First-principles data

crystal	symmetry	system	theory	result	experiment
SiO2	P6222	-	vdW-DF-cx	volume per atom 13.9 Å3/atom	volume 13.23 Å³/atom (diffraction)
C1 Cr2	P-31m	-	PBE	density of states within about 0.2 eV of the Fermi energy 0.995 states/eV per atom	-
Ga1 In2 N3	P3m1	-	PET-OMAD-S (machine-learned potential)	heat of formation -0.14 eV atom⁻¹	-
MgZnCl4	P-4m2	-	rev-vdW-DF2	bulk modulus 18 GPa	-
Co6 Ti1 W1	P4/mmm	-	r2SCAN	density of states within about 0.2 eV of the Fermi energy 0.819 states/eV per atom	-
Ti2TaCo3	Cm	-0.8% uniaxial strain along [001]	r2SCAN	density of states within about 0.4 eV of the Fermi energy 0.874 states/eV per atom; E(ε) − E(0) 0.277 meV per atom; uniaxial normal stress (compression negative) -0.731 GPa	-
La1 O3 Sc1	P3m1	-	PBE	static εr 25.9	La1 O3 Sc1 (Pnma): static permittivity 30 (298 K)
Cu	Fm-3m	-	WC	volume per atom 11.4 Å3/atom	volume 11.83 Å³/atom (diffraction)
hexagonal Ag2O	P-3m1	+2% uniaxial strain along [11-20], other dimensions held	PBE+D4	D(EF) 0.683 states/eV per atom; mean Fermi velocity ⟨vF⟩ 3.569 10⁵ m/s; E(ε) − E(0) 2.288 meV per atom; uniaxial normal stress (compression negative) 2.507 GPa	-
PdNi	R-3m	-	WC	net spin moment 0.53 μ_B/atom	-
TiSiC2	P3m1	-	MACE-MPA-0 (machine-learned potential)	lowest q = 0 optical phonon frequency ν_opt (minus sign if imaginary) 64.54 1/cm	-
C7 Si6 Sn1	R3m	-	LDA	hole conductivity effective mass (directional harmonic mean) 0.593 m₀	-
Al1 Hf4 N3	P6₃/mmc	-1% biaxial strain in the (0001) plane	PBEsol	unit-cell parameter a 3.133 Å; unit cell dimension c 24.78 Å; mass density 12.34 g/cm3; average nearest-neighbor distance ⟨dNN⟩ 2.305 Å; minimum distance from Hf to its nearest neighbors 2.206 Å; maximum distance from Hf to its first-shell neighbors 2.258 Å	-
ZnAl2SnN4	Pm	-	PET-OMat-S (machine-learned potential)	heat of formation -0.66 eV atom⁻¹	-
BaZnSeTe	R3m	-	PBE	heat of formation -1.01 eV atom⁻¹	-
Ga1 N3 P2	Cmcm	-	rev-vdW-DF2	volume per atom 11.4 Å3/atom	-